{"formula": "W2MoAl3N6", "sg": "P3m1, trigonal", "case": "neutral V_N defect (site 4 of 6), 48-atom cell, chemical potentials of the pure elements", "xc": "DFT (r2SCAN)", "remark": "doubtful", "formation energy E_f [eV]": 2.3}
{"formula": "In2CuGa", "sg": "P4/mmm, tetragonal", "xc": "DFT (r2SCAN)", "mean atomic volume [Å³ per atom]": 20}
{"formula": "B2 PdAl", "xc": "r2SCAN+D3(BJ)-ATM", "remark": "doubtful", "mean density of states in a window of roughly ±0.4 eV centred on E_F [states/eV per atom]": 0.322}
{"formula": "ScGeNbO6", "sg": "P42nm, tetragonal", "case": "Fe_Ge defect, 25% Fe doping", "xc": "r2SCAN+rVV10", "remark": "doubtful", "computed maximum bandgap in the neighbourhood of the Fermi energy [eV]": 0.767}
{"formula": "Hf3Ge2", "sg": "P4/mbm, tetragonal", "case": "Be_Ge defect, substitution level 1/12", "xc": "hybrid DFT (HSE06)", "substitutional energy [eV]": 1.6}
{"formula": "Sc5CoAg4", "sg": "P4/mmm", "case": "(110) surface, 4.6 Å film", "xc": "hybrid DFT (HSE06)", "mean density of states in a window of roughly ±0.2 eV centred on E_F [states/eV per atom]": 0.552, "max. atomic spin moment m_s [μ_B]": 1.765}
{"formula": "FeB-type ZrSi", "experimental value": "volume = 17.41 Å³/atom (diffraction)", "xc": "r2SCAN+SOC", "mean atomic volume [Å³ per atom]": 18}
{"formula": "TaW6Al", "sg": "P4/mmm, tetragonal", "case": "neutral W_Ta defect, 32-atom cell, chemical potentials of the pure elements", "xc": "hybrid DFT (HSE06)", "remark": "doubtful: it includes the strain energy of another functional's geometry", "formation energy E_f [eV]": 0.2}
{"formula": "RhNi2Al3(110)", "sg": "P4/mmm, tetragonal", "case": "12.3-Å-thick slab", "xc": "hybrid DFT (HSE06)", "work function φ [eV]": 4.9}
{"formula": "InGa2As3", "sg": "C2221, orthorhombic", "xc": "DFT (PBEsol)", "remark": "doubtful: the gap is so narrow that the bands may be crossed or inverted", "computed bandgap [eV]": 0.1}
{"formula": "Ba4PtP", "case": "film, in (001) orientation,, thickness ≈ 10 Å, indices referred to the ordered cell, Au substituted for the outermost Pt", "xc": "optB88-vdW", "mean density of states in a window of roughly ±0.2 eV centred on E_F [states/eV per atom]": 0.970}
{"formula": "thortveitite-type Sc2Ge2O7", "sg": "C2/m, monoclinic", "case": "In_Ge defect, substitution level 1/6", "xc": "DFT (r2SCAN)", "computed maximum bandgap in the neighbourhood of the Fermi energy [eV]": 3.459, "computed highest occupied to lowest unoccupied eigenvalue gap [eV]": 1.173}
{"formula": "Ta5Sn(010)", "sg": "Cmmm, orthorhombic", "case": "13.7-Å-thick slab", "xc": "DFT (PBEsol)", "E_surf [J m⁻²]": 3.2}
{"formula": "TiNb5(100)", "sg": "Cmmm, orthorhombic", "case": "9.2-Å-thick slab", "xc": "r2SCAN+SOC", "remark": "doubtful: it includes the strain energy of another functional's geometry", "E_surf [J m⁻²]": 2.2}
{"formula": "MgTi2Ir2", "case": "film, in (101) orientation,, thickness ≈ 11 Å, indices referred to the ordered cell, Co substituted for the outermost Ir", "xc": "DFT (r2SCAN)", "work function φ [eV]": 3.7}
{"formula": "ordered Ta1.5Nb1.5WC2", "sg": "P3m1, trigonal", "xc": "rev-vdW-DF2", "mean density of states in a window of roughly ±0.4 eV centred on E_F [states/eV per atom]": 0.379}
{"formula": "NdCo2P2", "sg": "I4/mmm, tetragonal", "experimental value": "ordered moment = 2.78 μB (for Nd, 2 K, neutron powder diffraction)", "xc": "r2SCAN+SOC", "mean density of states in a window of roughly ±0.2 eV centred on E_F [states/eV per atom]": 0.409, "max. atomic spin moment m_s [μ_B]": 2.679, "maximum magnitude of the site-projected orbital moment [μ_B]": 0.568}
{"formula": "TlInF3(100)", "sg": "I4/mmm, tetragonal", "case": "6.5-Å-thick slab", "xc": "hybrid DFT (HSE06)", "ionization energy [eV]": 5.7}
{"formula": "Sn3O4", "sg": "P21/c, monoclinic", "xc": "r2SCAN+D3(BJ)", "cell length a [Å]": 8.157, "lattice parameter b [Å]": 4.849, "c [Å]": 5.755}
{"formula": "EuC2(100)", "sg": "I4/mmm, tetragonal", "case": "7.6-Å-thick slab", "xc": "DFT (PBEsol)", "net magnetization [μ_B/atom]": 2.3}
{"formula": "B4PAsSb2", "sg": "I-42m, tetragonal", "case": "neutral V_Sb defect, 32-atom supercell", "xc": "DFT (PBEsol)", "net spin magnetic moment per cell [μ_B]": 0.999, "max. atomic spin moment m_s [μ_B]": 0.090}
{"formula": "ordered PbS0.25Te0.75(100)", "sg": "C2/m, monoclinic", "case": "21.8-Å-thick slab", "xc": "HSE06@PBE", "computed bandgap [eV]": 1.2}
{"formula": "Pb2CdSe3", "sg": "P-3m1", "case": "(10-10) surface, 3.6 Å film", "xc": "vdW-DF-C09", "electron affinity χ [eV]": 3.9}
{"formula": "Rh2ZnIn2", "sg": "P4/mbm", "case": "(100) surface, 6.5 Å film", "xc": "vdW-DF2", "mean density of states in a window of roughly ±0.2 eV centred on E_F [states/eV per atom]": 0.847}